{"compound": "AgMn2Cl6", "space_group": "P-31m, no. 162", "method": "r2SCAN+U", "color coordinate L*": 30, "a* coordinate in CIELAB color space": 1, "CIELAB b*": -1, "C*ab": 2}
{"compound": "La2RhIr4B4", "space_group": "Fmmm, no. 69", "method": "DFT (r2SCAN)", "volume [A^3/atom]": 14.5}
{"compound": "Ba3(AsO4)2", "space_group": "R-3m, no. 166", "method": "r2SCAN shifted to the HSE06 gap", "direct optical absorption onset E_onset at 1 μm⁻¹ [eV]": 6.61, "calculated energy difference ΔE (absorption onset minus band gap) [eV]": 0.33, "direct optical absorption onset E_onset at 10 μm⁻¹ [eV]": 7.23, "α at 589 nm (direct transitions only) [per μm]": 0.00, "photovoltaic efficiency limit of a 0.5 μm film from direct optical transitions [%]": 0.0}
{"compound": "Tl3OI", "space_group": "P6_3/mmc, no. 194", "method": "DFT (r2SCAN)", "non-SOC r2SCAN band gap [eV]": 1.58}
{"compound": "Ca2Pd2Au3", "space_group": "C2/m, no. 12", "method": "DFT (r2SCAN)", "shortest Pd–Au bond length [Å]": 2.71, "shortest Ca–Pd bond length [Å]": 2.85}
{"compound": "SrBi4Si3O13", "space_group": "P63", "method": "DFT (r2SCAN)", "O 2p PDOS per atom integrated over occupied states": 5.1, "normalized first moment of the occupied O 2p projected density of states about the VBM [eV]": -2.65}
{"compound": "Co2FeAl", "space_group": "P4/mmm, no. 123", "lab value": "CoFe0.5Al0.5 (Pm-3m): ordered moment = 1.28 μB (film, 10 nm, for Co, 300 K, XMCD sum rules), ordered moment = 2.68 μB (film, 10 nm, for Fe, 300 K, XMCD sum rules)", "method": "DFT (r2SCAN)", "Co magnetic moment [μ_B]": 1.30, "Fe magnetic moment [μ_B]": 2.97, "Al magnetic moment [μ_B]": -0.10}
{"compound": "LaCdTl", "space_group": "P6_3/mmc, no. 194", "method": "DFT (r2SCAN)", "imaginary dielectric function ε2 (interband only) at 3 eV": 12, "imaginary dielectric function ε2 (interband only) at 5 eV": 6.1}